{"compound": "BeMg4S4Te", "space_group": "#160", "method": "DFT (r2SCAN)", "formation enthalpy [eV per atom]": -1.32}
{"compound": "Pt2AuCu", "space_group": "#99", "method": "DFT (r2SCAN)", "formation enthalpy [eV per atom]": -0.06}
{"compound": "CaNb2O6", "space_group": "C2/m", "measured": "CaNb2O6 (Pbcn): formation enthalpy -2664 kJ/mol (powder, 298.15 K)", "method": "vdW-DF", "formation enthalpy [eV per atom]": -3.12}
{"compound": "Hf5C2Ge2Sn", "space_group": "#160", "method": "PET-MAD-S 1.6 (machine-learned potential)", "formation enthalpy [eV per atom]": -0.08}